When KNaTiF6 in #149 (+1% (10-10) biaxial strain) is calculated with r2SCAN meta-GGA (remark: without LO-TO splitting), the highest optical phonon frequency at Γ is 594 cm^-1. When yttrium tantalate in #36 is calculated with MACE-MPA-0+D3(BJ) (machine-learned potential) (remark: without LO-TO splitting), the highest optical phonon frequency at Γ is 880 cm^-1. Measurements on YTaO4 (M fergusonite (monoclinic)) find a highest zone-centre phonon of 825 cm⁻¹ (Raman-active modes only, Raman spectroscopy). We ran DFT (PBEsol) on SiZrCN in #160 (remark: without LO-TO splitting) and found that its highest optical phonon frequency at Γ is 722 cm^-1. We ran DFT (PBEsol) on CoNiCuAl3 in #156 (remark: without LO-TO splitting) and found that its highest optical phonon frequency at Γ is 342 cm^-1. We ran r2SCAN meta-GGA on Pt5In in #189 (-0.8% (0001) biaxial strain) (remark: without LO-TO splitting) and found that its highest optical phonon frequency at Γ is 175 cm^-1. When IrPTe in #31 is calculated with DFT (PBEsol) (remark: without LO-TO splitting), the highest optical phonon frequency at Γ is 415 cm^-1. We ran SevenNet-0 (machine-learned potential) on CoIrF6 in #148 (at 3 GPa) (remark: without LO-TO splitting) and found that its highest optical phonon frequency at Γ is 535 cm^-1. When K2AuF in #166 is calculated with DFT (PBEsol) (remark: without LO-TO splitting), the highest optical phonon frequency at Γ is 182 cm^-1. We ran DFT (PBEsol) on K2NiF4-type strontium orthotitanate (remark: without LO-TO splitting) and found that its highest optical phonon frequency at Γ is 558 cm^-1. In the lab, it shows a highest zone-centre phonon of 578 cm⁻¹ (powder, Raman). When TaAu5 in #123 is calculated with EAM (force field) (remark: doubtful: it relaxed to a cell whose proportions differ from the given one's by over 8%; without LO-TO splitting), the highest optical phonon frequency at Γ is 123 cm^-1. When ScIn2AlN4 in I-4 is calculated with PET-OMAD-S (machine-learned potential) (remark: without LO-TO splitting), the highest optical phonon frequency at Γ is 641 cm^-1. We ran BEEF-vdW on AuGaS2 in #122 (remark: without LO-TO splitting) and found that its highest optical phonon frequency at Γ is 328 cm^-1.